First-principles data

antifluorite magnesium germanide, at p = 4.5 GPa by LDA → volume per atom 20 Å^3/atom
antifluorite sodium sulfide by PBEsol → volume per atom 23 Å^3/atom; vs measured: volume = 23.39 Å³/atom (diffraction)
alpha-NaFeO2-type potassium bismuth sulfide by PBE (remark: doubtful) → reciprocal of the direction-averaged inverse hole effective mass 1.685 mₑ
tetragonal RbInTe2 in #140 by PET-OMAD-S (machine-learned potential) → Voigt–Reuss–Hill shear modulus 9.16 GPa, E_Hill 22.58 GPa, elastic stiffness constant C11 21.26 GPa, elastic stiffness constant C12 3.43 GPa, elastic stiffness constant C13 12.56 GPa, elastic stiffness constant C33 42.56 GPa
cubic Li2RhGa in #216 by PBEsol → volume per atom 13 Å^3/atom; vs measured: volume = 13.72 Å³/atom (diffraction)
tetragonal AlBP2 in #115, ε_biax = -0.75% in the (110) plane by PBE → strain energy per atom 1.215 meV per atom, half-trace of the in-plane stress tensor (compression negative) -1.596 GPa
tetragonal Ru3Ag in #123 by MACE-MPA-0 (machine-learned potential) → lowest q = 0 optical phonon frequency ν_opt (minus sign if imaginary) 86.90 1/cm
rhombohedral MgSiSe3 in #148 by PET-OMAD-S (machine-learned potential) → volume per atom 21 Å^3/atom